Crystal & Symmetry & System & Theory & Remark & Result & experiment \\
\hline
In3Al2As5 & R3m & +1% biaxial strain in the (0001) plane & DFT-r2SCAN & - & relative change in the (0001) interplanar spacing -0.526 % & - \\
FeMoPSb & P3m1 & - & WC & - & calculated bandgap 0.00 eV & - \\
Au$_{4}$BN$_{2}$Cl & #123 & - & DFT-PBEsol & - & density 11.59 g/cm³; mean nearest-neighbor separation 1.997 angstrom; a-axis length 4.321 angstrom; c 6.614 angstrom; mean distance between the gold site and the 2 closest atoms 2.229 angstrom & - \\
ordered Sn$_{1.5}$Ge$_{0.5}$C & #156 & - & PBE+SOC & - & mean atomic volume 20.4 Å³/atom & - \\
NaOH & #160 & +0.75% shear strain between [0001] and [11-20] & DFT-PBEsol & - & mean nearest-neighbor separation 1.389 angstrom; shortest Na nearest-neighbour distance 2.220 angstrom; distance from sodium to the furthest atom in its first coordination sphere 2.373 angstrom & - \\
ordered Ge$_{2.5}$Sn$_{0.5}$N$_{4}$ & #6 & - & DFT-PBE & - & E$_{f}$ 0.10 eV/atom & - \\
Ga$_2$Pd$_2$Ce & P4/nmm, tetragonal & +1.5% (110) biaxial strain, out-of-plane dimension fixed & DFT-PBEsol & - & mean nearest-neighbor separation 2.648 angstrom; shortest Pd nearest-neighbour distance 2.490 angstrom; distance from palladium to the furthest atom in its first coordination sphere 2.555 angstrom & - \\
ordered Ga$_{0.75}$Al$_{0.25}$P & #115 & - & HSE06@PBE & - & calculated bandgap 2.24 eV & - \\
ordered InSe$_{0.75}$S$_{0.25}$ & #156 & - & PET-OMAD-S+D3(BJ) (machine-learned potential) & - & lowest Γ-point phonon frequency excluding acoustic modes (imaginary reported as negative) 25.02 1/cm & - \\
ZrHfGeN & R3m & - & DFT (LDA) & - & density of states within about 0.2 eV of the Fermi energy 0.416 states/eV per atom; average electron speed at the Fermi level 6.004 10⁵ m/s & - \\
Li2CdMn3O8 & R-3m & +3% biaxial strain in the (11-20) plane, other dimensions held & DFT-PBE & - & highest spin moment of any atom 2.522 μB; half-trace of the in-plane stress tensor (compression negative) 5.628 GPa & - \\
Sr$_{2}$HfSnO$_{6}$ & #225 & at 6 GPa & MACE-MPA-0 (machine-learned potential) & without LO-TO splitting & maximum zone-center phonon frequency (no LO-TO splitting) 844 1/cm & - \\
Mg4PdZn & C2/m & +1% uniaxial strain along [010] & DFT-PBE & - & density of states within about 0.2 eV of the Fermi energy 0.278 states/eV per atom & - \\
Rb$_{4}$NCl & #12 & -2.4% biaxial strain in the (001) plane & DFT (LDA) & doubtful: it relaxed to a cell whose proportions differ from the given one's by over 8% & mean atomic volume 38.3 Å³/atom & - \\
SnSi$_{2}$O$_{6}$ & #21 & - & HSE06@PBE & - & calculated bandgap 5.15 eV & - \\
RbLaZnO$_{3}$ & #44 & at 2 GPa & DFT-PBEsol & - & a-axis length 3.524 angstrom; lattice constant b 4.213 angstrom; c 12.48 angstrom; density 6.055 g/cm³; mean nearest-neighbor separation 2.138 angstrom; mean distance between the zinc site and the 4 closest atoms 2.043 angstrom & - \\
ordered Hf$_{0.25}$Zr$_{0.75}$O$_{2}$ & #12 & -1.5% uniaxial strain along [010] & PBE0@PBE & - & calculated lowest direct band-gap energy E$_{dir}$ 6.384 eV & - \\
ordered BiAsSe$_{0.5}$S$_{1.5}$Te & - & two-dimensional (2D) nanosheet & DFT-PBE & doubtful & VBM depth below vacuum 5.74 eV & - \\
hexagonal Laves phase TiFe$_{2}$ & - & - & WC & - & density of states within about 0.4 eV of the Fermi energy 1.293 states/eV per atom; spin polarization near E$_{F}$ -10.05 %; highest spin moment of any atom 0.877 μB & ordered moment 1.4 μB (for Fe, the largest, on the 6h site, at 4 K) \\
rock-salt LaSe & Fm-3m & - & PET-MAD-S 1.6 (machine-learned potential) & - & mean atomic volume 28.4 Å³/atom & volume 27.60 Å³/atom (diffraction) \\
HfTi3O8 & C222 & -1.5% biaxial strain in the (100) plane & DFT-PBEsol & - & strain energy per atom 3.780 meV per atom; half-trace of the in-plane stress tensor (compression negative) -3.130 GPa & - \\
ordered MoS$_{0.5}$SeTe$_{0.5}$ & #156 & +1% biaxial strain in the (0001) plane & rev-vdW-DF2 & - & average electron effective mass 0.66 m_e & - \\
Ruddlesden-Popper Sr2SnO4 & I4/mmm & - & PBEsol+D3 & - & calculated lowest direct band-gap energy E$_{dir}$ 3.020 eV & Sr2SnO4 (Cmce): optical gap 4.6 eV (roughly, at an unstated temperature, by optical absorption) \\
PtRuNi$_{2}$Si$_{4}$ & #6 & +0.8% biaxial strain in the (001) plane & PET-OMAD-S (machine-learned potential) & - & mean atomic volume 13.2 Å³/atom & - \\
InGa$_{2}$N$_{3}$ & #8 & -3% uniaxial strain along [010] & PW91 & - & strain energy per atom 7.875 meV per atom; tension-positive uniaxial stress -6.454 GPa & - \\
cubic AlN & #216 & - & PBE0@PBE & - & calculated bandgap 5.24 eV & band gap 5.34 eV (zincblende) \\
ordered Ba$_{0.5}$Sr$_{0.5}$TaO$_{3}$ & #123 & -0.8% uniaxial strain along [100] & DFT-PBE & doubtful: the k-mesh, or the interpolation on it, may be too coarse & electronic density of states at the Fermi level N(E$_{F}$) 0.252 states/eV per atom & - \\
rhombohedral RbGeI3 & R3m & +3% biaxial strain in the (10-10) plane & vdW-DF-cx & doubtful: the k-mesh, or the interpolation on it, may be too coarse & average electron effective mass 0.17 m_e & - \\
In$_{3}$P$_{2}$Sb & #156 & - & DFT (LDA) & - & lowest Γ-point phonon frequency excluding acoustic modes (imaginary reported as negative) 35.34 1/cm & - \\
LiCuMn2O4 & P-1 & -3.6% biaxial strain in the (001) plane, other dimensions held & DFT-PBE & - & highest spin moment of any atom 3.615 μB; strain energy per atom 23.74 meV per atom; half-trace of the in-plane stress tensor (compression negative) -9.110 GPa & - \\
Y2Si2O7 & P21/m & - & SevenNet-0 (machine-learned potential) & - & mean atomic volume 13.3 Å³/atom & volume 12.79 Å³/atom (diffraction) \\
Sr$_{2}$NbTiO$_{6}$ & #123 & +0.5% biaxial strain in the (001) plane & PW91 & - & density of states within about 0.2 eV of the Fermi energy 0.215 states/eV per atom & - \\